First-principles data

L12 Fe3Ge was studied in r2SCAN, where its density of electronic states g(E) within roughly 0.2 eV on either side of the Fermi level equals 0.395 states/eV per atom, its mean carrier speed at the Fermi energy equals 5.297 10⁵ m/s, its spin polarization P close to the Fermi level equals 7.28 % and its largest on-site spin moment equals 2.710 Bohr magnetons. Measurements on Fe3Ge (Pm-3m) find an ordered moment of 2.2 μB (for Fe, by magnetisation measurements).
Within MS1, Ga3Se2 (space group #166) is found to have a density of electronic states g(E) within roughly 0.2 eV on either side of the Fermi level of 0.273 states/eV per atom.
SiZr2 (space group #140) (+2.4% [110] uniaxial strain) was studied in PBEsol, where its density of electronic states g(E) within roughly 0.2 eV on either side of the Fermi level equals 0.526 states/eV per atom, its strain energy per atom equals 6.331 meV atom⁻¹ and its uniaxial stress (+ tensile, − compressive) equals 4.707 GPa.
Within LDA, CuSi (space group #216) is found to have a density of electronic states g(E) within roughly 0.2 eV on either side of the Fermi level of 0.591 states/eV per atom, a mean carrier speed at the Fermi energy of 9.139 10⁵ m/s and a relative energy E_rel (reference: Immm structure) of 622.8 meV atom⁻¹.
Within HSE06, Co3Mo3Nb (space group #187) (-2.25% [11-20] uniaxial strain) is found to have a density of electronic states g(E) within roughly 0.2 eV on either side of the Fermi level of 0.621 states/eV per atom.
Mg6Rh2Pt (space group P-3m1) (-1% biaxial strain in the (0001) plane) was studied in SCAN, where its density of electronic states g(E) within roughly 0.2 eV on either side of the Fermi level equals 0.266 states/eV per atom.
BrNiTe (space group #160) was studied in HSE06 (remark: doubtful: a missing or small moment may come from starting with too little spin, or none), where its density of electronic states g(E) within roughly 0.2 eV on either side of the Fermi level equals 0.652 states/eV per atom and its mean carrier speed at the Fermi energy equals 3.907 10⁵ m/s.
CoRu3Si5W (space group #99) (+2.4% (001) biaxial strain, out-of-plane dimension fixed) was studied in LDA, where its density of electronic states g(E) within roughly 0.2 eV on either side of the Fermi level equals 0.493 states/eV per atom.
Cd2InSc3 (space group #123) was studied in PBEsol, where its density of electronic states g(E) within roughly 0.2 eV on either side of the Fermi level equals 0.998 states/eV per atom.
Cu2F5Pd (space group #12) was studied in HSE06 (remark: doubtful: the k-mesh, or the interpolation on it, may be too coarse), where its density of electronic states g(E) within roughly 0.2 eV on either side of the Fermi level equals 0.039 states/eV per atom.
Within PBEsol, Co4CuTa (space group #216) ((001) biaxial strain, ε = +3%) is found to have a density of electronic states g(E) within roughly 0.2 eV on either side of the Fermi level of 1.359 states/eV per atom, a spin polarization P close to the Fermi level of -54.41 %, a largest on-site spin moment of 0.805 Bohr magnetons, a magnetocrystalline anisotropy K per atom (K > 0 for an easy axis) of 0.057 meV atom⁻¹, a volumetric magnetocrystalline anisotropy K_mc (positive for easy axis, negative for easy plane) of 0.775 MJ/m³ and an orbital moment m_orb of the most strongly magnetic element of 0.065 Bohr magnetons.
CGe4Pb4Sn (space group #119) was studied in PBEsol, where its density of electronic states g(E) within roughly 0.2 eV on either side of the Fermi level equals 0.207 states/eV per atom.
Fe2Pt (space group #164) (under 20 GPa pressure) was studied in r2SCAN-L, where its density of electronic states g(E) within roughly 0.2 eV on either side of the Fermi level equals 1.057 states/eV per atom, its spin polarization P close to the Fermi level equals -74.83 % and its largest on-site spin moment equals 2.843 Bohr magnetons.
Within LAK, Li2CaAg2As2 (space group R-3m) (+0.75% uniaxial strain along [0001]) is found to have a density of electronic states g(E) within roughly 0.2 eV on either side of the Fermi level of 0.052 states/eV per atom.
Within r2SCAN, CoCu2Pt2 (space group #164) (+1.2% [0001] uniaxial strain) is found to have a density of electronic states g(E) within roughly 0.2 eV on either side of the Fermi level of 0.670 states/eV per atom, a spin polarization P close to the Fermi level of -49.37 %, a largest on-site spin moment of 2.081 Bohr magnetons, a strain energy per atom of 1.479 meV atom⁻¹ and a uniaxial stress (+ tensile, − compressive) of 3.140 GPa.
Within PBEsol, ErGa4Ti2 (space group #139) (remark: doubtful: the run may have ended in a false, metastable or unconverged electronic or spin state) is found to have a density of electronic states g(E) within roughly 0.2 eV on either side of the Fermi level of 3.149 states/eV per atom, a spin polarization P close to the Fermi level of -73.52 % and a largest on-site spin moment of 2.481 Bohr magnetons.